Computed values

Formula  Space group  Case  Theory  Remark  Result  experimental value
cubic aluminum nitride  F-43m, #216  (110) facet, 6.2 Å thick film  SCAN  doubtful: it includes the strain energy of another functional's geometry  surface energy σ 2.47 J/m²  -
B19 MoIr  Pmma  (001) surface, 4.8 Å film  r2SCAN  -  surface energy σ 2.59 J/m²  -
Al$_{2}$MnCu  P4/mmm, #123  cobalt dopant on a copper site, 1/8 substitution  MACE-MPA-0 (machine-learned potential)  -  substitution energy E$_{sub}$ -0.86 eV  -
CrCl3  -  Ti substituting for Cr in a sheet, 1 in 8  PBE  -  length of lattice vector a 6.084 Å; height difference Δz between the highest and lowest atoms 2.754 Å; avg. dopant–NN distance (6 neighbors) 2.416 Å; relative change in area per atom 1.335 %  -
WTiC2  -  (11-20) film, about 8 Å thick ({110} on the underlying cubic axes), with Zr for the outermost Ti  PBE  -  workfunction 3.60 eV  -
CoPtPd$_{4}$Ni$_{2}$  R3m, #160  -  PBEsol  -  average volume per atom 13.3 Å^3/atom  -
rocksalt cesium iodide  -  -  PBE+D4  -  average volume per atom 57.7 Å^3/atom  CsI (Pm-3m): volume 47.62 Å³/atom (diffraction)
ordered MoSe$_{0.5}$Te$_{1.5}$  P3m1, #156  neutral tellurium-site vacancy (site 1 of 3), pure-element reservoirs, 24-atom supercell  MACE-MPA-0 (machine-learned potential)  doubtful: it includes the strain energy of another functional's geometry  defect formation energy 2.05 eV  -
wurtzite zinc oxide  -  nitrogen dopant on an oxygen site, 1/18 substitution  r2SCAN  -  substitution energy E$_{sub}$ 4.79 eV  -
TiSnSe4  P3m1  neutral Sn vacancy, 24-atom cell, from the pure elements  LDA  doubtful: it includes the strain energy of another functional's geometry  defect formation energy 2.54 eV  -
1T-hafnium diselenide  P-3m1, #164  -  PBE+D3(BJ)  -  average volume per atom 24.3 Å^3/atom  -
La$_{2}$PI$_{2}$  P-3m1, #164  2D sheet, 2-layer slab  optB88-vdW  -  workfunction 4.55 eV  -
strontium hafnium ruthenium oxide Sr2HfRuO6  I4/m  substitutional lead impurity at the strontium site, 1 in 6  PBEsol  -  largest local spin magnetic moment μ$_{spin}$ 1.058 μB  -
ordered In$_{0.25}$Ga$_{0.5}$Al$_{0.25}$P  C2, #5  -  PBEsol  -  mass density 3.936 g/cm³; mean distance to the closest neighbouring atom 2.383 Å; length of lattice vector a 7.859 Å; cell length b 22.14 Å; c-axis length 5.552 Å; conventional unit-cell parameter β 135.0 deg  -
MgAl$_{2}$  P-3m1, #164  neutral magnesium-site vacancy, simulation box of 24 atoms  r2SCAN  -  DOS near E$_{F}$ (about ±0.4 eV) 0.405 states/eV per atom  -
SnSeS  Imma, #74  (110) facet, 5.3 Å thick film  r2SCAN  -  surface energy σ 0.32 J/m²  -
Pt4TeSSe6  Pm  -  MS2  -  DOS near E$_{F}$ (about ±0.4 eV) 0.231 states/eV per atom  -
LaRhSi3  I4mm  (100) surface, 6.4 Å film  r2SCAN  -  mean distance to the closest neighbouring atom 2.530 Å; extent of the slab's atomic coordinates along the surface normal 4.382 Å; minimum nearest-neighbour distance 2.297 Å  -
ZrVMnOs  F-43m, #216  (110) facet, 8.8 Å thick film  PBE  doubtful  surface energy σ 2.33 J/m²  -
ScBiAl2O6  R3  neutral Sc vacancy, 40-atom cell  WC  doubtful: the moment doesn't fit the electron count, so bands are partly filled on this k-mesh  total spin moment per cell 2.51 μB; largest local spin magnetic moment μ$_{spin}$ 0.133 μB  -
PbCaB4C4  I422  neutral calcium self-interstitial, 40-atom cell  AM05  -  calculated HOMO-LUMO gap 0.000 eV  -
ordered ScTa$_{0.5}$Nb$_{0.5}$O$_{4}$  C2, #5  -  LDA  -  average volume per atom 10.5 Å^3/atom  -
SnC (tin carbide)  P6$_{3}$mc, #186  neutral tin-site vacancy (site 2 of 2), simulation box of 32 atoms  PBEsol  -  avg. 1NN radial relaxation around the defect (+ outward, − inward) 0.207 Å; largest host-atom relaxation distance 0.224 Å  -
Sn2S3Se  Cm  -  RPBE+D3+SOC  doubtful: it includes the strain energy of another functional's geometry  ΔE$_{f}$ -0.43 eV/atom  -
TaNbN2  P-6m2  -  LDA  -  DOS near E$_{F}$ (about ±0.2 eV) 0.087 states/eV per atom  -
CaC2-I  I4/mmm  (110) surface, 8.1 Å film  HSE06@PBE  -  calculated direct band gap 3.342 eV  -
MgSnPbBr$_{6}$  P312, #149  -  PBEsol  -  mass density 4.917 g/cm³; mean distance to the closest neighbouring atom 2.759 Å; length of lattice vector a 7.168 Å; c-axis length 6.297 Å; mean separation ⟨d⟩ between tin and its 6 closest neighbors 2.962 Å; mean separation ⟨d⟩ between lead and its 6 closest neighbors 3.005 Å  -
Cd  -  (001) film, about 11 Å thick, with Ag for the outermost Cd  vdW-DF2  -  workfunction 4.36 eV  -
Co$_{2}$NiSi$_{6}$  P-3m1, #164  (11-20) facet, 5.7 Å thick film  rev-vdW-DF2  -  workfunction 5.03 eV  -
InGaAl6  Immm  -  PBEsol  -  mass density 4.099 g/cm³; mean distance to the closest neighbouring atom 2.897 Å; length of lattice vector a 5.793 Å; cell length b 5.801 Å; c-axis length 8.351 Å; mean separation ⟨d⟩ between gallium and its 12 closest neighbors 2.917 Å  -
NbBi  I41md  (110) surface, 8.2 Å film  PBE  -  mean distance to the closest neighbouring atom 2.691 Å; extent of the slab's atomic coordinates along the surface normal 6.978 Å; minimum nearest-neighbour distance 2.510 Å  -
Rb2MoAgCl6  Fm-3m  S substituting for Cl, 1 in 18  PBE  -  total spin moment per cell 8 μB; largest local spin magnetic moment μ$_{spin}$ 2.857 μB  -